orthorhombic B2Ru by DFT (r2SCAN) -> average volume per atom 9.0 Å³/atom [measured: volume 8.97 Å³/atom (diffraction)]